Simulation summary

1. monoclinic BiS₂ (C2/m): r²SCAN+rVV10 formation energy from the elements -0.37 eV/atom
2. trigonal K₂Fe₂O(BO₃)₂ (P321): r²SCAN+U average volume per atom 14.7 Å³/atom; vs experiment: volume = 14.46 Å³/atom (93 K, diffraction)
3. tetragonal YNi₉Zn₂ (P4/mbm), (001) facet: DFT (r2SCAN) (remark: on the Ni side of (001), with the saddle 0.75 eV below the gas) energy barrier for dissociating gaseous H₂S on the surface (r²SCAN) 0.00 eV
4. trigonal Hg₂CdSe₂S (P3m1): r²SCAN+rVV10 formation energy from the elements -0.40 eV/atom
5. Rb4BeP2 (R-3m): r²SCAN+rVV10 shear modulus of elasticity 8 GPa, Young's modulus of elasticity 20 GPa
6. monoclinic KNa₂GdI₆ (C2): r²SCAN+rVV10 ρ 3.97 g/cm³, formation energy with respect to competing phases 21 meV per atom, E_coh 3.17 eV/atom
7. trigonal ZnS₂O₆F₂ (P3̄), (0001) facet: r²SCAN+rVV10 IP 8.30 eV
8. orthorhombic TmRuSi (Pnma): DFT (r2SCAN) average volume per atom 17.2 Å³/atom
9. triclinic IrNb₉S₂₀ (P1̄): r²SCAN+rVV10 incompressibility 42 GPa
10. monoclinic PbCu₂HgTeSe₃ (Cm): r²SCAN+rVV10 computed electronic band gap 0.00 eV
11. Zn3BeSe4 (P-43m), Cu on Be's site: the study of a defect (r²SCAN, against HSE06's band edges, with one trapped carrier's self-interaction removed) formation energy of the defect with the Fermi level at mid-gap, under growth conditions that favour it -0.16 eV
12. monoclinic Ti₂VO₅ (C2/c): hybrid DFT (HSE06) average volume per atom 10.6 Å³/atom
13. tetragonal BaRuB (P4/nmm), (001) facet: DFT (r2SCAN) (remark: on (001), with the saddle 0.25 eV below the gas) energy barrier for dissociating gaseous H₂O on the surface (r²SCAN) 0.00 eV
14. Mn9FeCo8Al18 (C2/m): DFT (r2SCAN) ρ 5.61 g/cm³, formation energy with respect to competing phases 25 meV per atom, E_coh 4.17 eV/atom, electronic DOS g(EF) 0.33 per eV per atom
15. monoclinic Mn₅Al (P2/m): DFT (r2SCAN) shear modulus of elasticity 70 GPa, Young's modulus of elasticity 160 GPa
16. tetragonal NiPt₄ (I4/m), (231) facet: DFT (r2SCAN) WF 5.26 eV
17. orthorhombic Ca₂IrO₅ (Pnma): hybrid DFT (HSE06) computed lowest direct bandgap 1.93 eV
18. SrMg4Fe3P16O48 (P-1): r²SCAN+U ρ 2.99 g/cm³, formation energy with respect to competing phases 21 meV per atom
19. orthorhombic Hf₂CuGe₄ (Cmcm): DFT (r2SCAN) average volume per atom 16.8 Å³/atom; vs experiment: volume = 16.57 Å³/atom (diffraction)
20. Hg2CdZnS4 (I-42m): hybrid DFT (HSE06) computed lowest direct bandgap 1.40 eV, computed band gap with SOC 1.40 eV
21. rhombohedral Li₂ZrI₆ (R3̄): HSE06+D3 magnetization M 0.00 μB/atom
22. Sr3MgTe4 (P4/mmm): r²SCAN+rVV10 shear modulus of elasticity 24 GPa, Young's modulus of elasticity 59 GPa
23. tetragonal AgIn₃As₂Te₂ (P4̄m2): HSE06+D3 formation energy from the elements -0.28 eV/atom
24. LiYbSb (Pnma): r²SCAN+rVV10 formation energy from the elements -1.06 eV/atom